Simulation summary

crystal	space group	system	theory	remark	result	experiment
scandium orthotantalate	C2/c	neutral Ta-site vacancy, simulation box of 24 atoms	DFT-PBE	-	mean radial shift ⟨Δr⟩ of the defect's first neighbours (negative if inward) 0.306 Å; maximum host-atom displacement Δr_max 0.358 Å	-
SrLuCuS₃	Cmcm	neutral Lu-site vacancy, pure-element reservoirs, 36-atom supercell	DFT-PBEsol	doubtful	energy of formation 7.6 eV	-
TiNbSi₄(010) surface	P2₁/m	7.1 Å slab	r2SCAN+rVV10	-	average DOS within approximately ±0.2 eV of the Fermi level 0.376 states/eV per atom	-
La₅Y₃O₈H₈	P4̄m2	-	r2SCAN+rVV10	doubtful: it includes the strain energy of another functional's geometry	energy relative to the composition-weighted average of LaOH and YOH in their P4/nmm forms 20.10 meV atom⁻¹	-
Th₃Co₃Sn₂Pb	Amm2	-	DFT-PBEsol	-	formation energy -0.5 eV atom⁻¹	-
YInTeSe(112̄0) surface	R3m	8.4 Å slab	DFT-PBEsol	-	theoretical min. direct gap 1.177 eV	-
α-germanium(II) sulfide	-	two-dimensional crystal, 4 monolayers	DFT-r2SCAN	-	E_vac − E_VBM 5.1 eV	GeS (orthorhombic (GeS-type, Pnma)): ionisation energy 5.7 eV (photoemission)
HfZrGe₂O₈	I4̄	-	MACE-MPA-0 (machine-learned potential)	-	G_VRH 90.44 GPa; Hill Young's modulus E_H 237.3 GPa; highest Γ-point phonon frequency of the simulation cell 728.9 cm⁻¹; energy relative to the composition-weighted average of HfGeO₄ and ZrGeO₄ in their I41/a forms 0.728 meV atom⁻¹; Poisson's ratio (Hill) 0.312; aggregate compressional wave velocity V_P 6.869 km s⁻¹	-
MoVS4	P-6m2	Sb substituting for S (next to 3 Mo), 1 in 16	PBE+D3(BJ)	-	average DOS within approximately ±0.4 eV of the Fermi level 0.483 states/eV per atom; near-E_F spin polarization -13.75 %; cell spin magnetic moment 2.109 Bohr magnetons; maximum atom-resolved spin moment 0.573 Bohr magnetons	-
Cu₃Ni(111) surface	Pm3̄m	8.2 Å slab	BLYP	doubtful: it includes the strain energy of another functional's geometry	surface energy σ 0.9 J/m^2	-
LaLuO3	P21/m	-	DFT-r2SCAN	-	electron effective mass m* 1.31 m_e	-
epsilon-diindium trisulfide(101̄1) surface	-	8.2 Å slab	MACE-MPA-0 (machine-learned potential)	-	surface energy σ 0.0 J/m^2	-